Simulation summary

| compound | space group | system | lab value | method | remark | result |
|---|---|---|---|---|---|---|
| C$_2$TaV | P-6m2 | - | - | PBEsol | - | lattice constant a 3.578 Å; lattice constant c 4.233 Å; density 9.055 g/cm³; mean distance to the nearest neighbour 2.066 Å |
| cubic CdF$_2$ | - | P = 5 GPa | - | PBE+SOC | - | hole mass (harmonic mean over directions) 2.801 m_e |
| CuAu-ordered Ga$_{0.5}$Al$_{0.5}$As | - | uniaxially strained by +1.6% along [001] | - | PBEsol | - | mean transverse strain -0.501 % |
| Mo$_3$N$_4$V | P-6m2 | - | - | r²SCAN | - | formation energy -0.65 eV per atom |
| ordered YZn$_{0.5}$Hg$_{0.5}$ | Fm-3m | - | - | PET-OMAD-S (machine-learned potential) | - | bulk modulus 65 GPa |
| Li$_2$NaSb | Fm-3m | P = 5 GPa | - | LAK | - | calculated band gap 1.26 eV |
| half-Heusler NiSbTi | - | - | - | PBEsol | - | density of states within about 0.2 eV of the Fermi level 1.203 states/eV per atom; mean Fermi velocity 2.328 10⁵ m/s; shear modulus (Hill average) 63.82 GPa; Young's modulus (Hill average) 166.2 GPa; elastic constant C11 226.7 GPa; elastic constant C12 96.32 GPa |
| Al$_2$BInN$_4$ | P-42m | uniaxially strained by -1% along [001] | - | PBEsol | - | volume 10.2 Å³ per atom |
| zinc-blende GaP | F-43m | - | hole mass 0.6 m_e (single value) | MS2 | - | hole mass (harmonic mean over directions) 0.233 m_e |
| zinc-blende Si$_{0.5}$Ge$_{0.5}$ | - | (001) biaxial strain, ε = -1.5% | - | Tersoff (force field) | - | energy relative to the unstrained cell 4.680 meV/atom; mean in-plane stress, positive in tension -2.380 GPa |
| rock-salt OZn | - | P = 3 GPa | OZn (P63mc) at ambient pressure: highest zone-centre phonon 551.7 cm⁻¹ (single crystal, 10 K, inelastic neutron scattering) | PET-OMAD-S (machine-learned potential) | without LO-TO splitting | highest zone-center phonon frequency 266 cm⁻¹ |
| Ir3Si | Pm-3m | on the lattice of Ni3Si | - | PBE | doubtful | mean Fermi velocity 3.951 10⁵ m/s |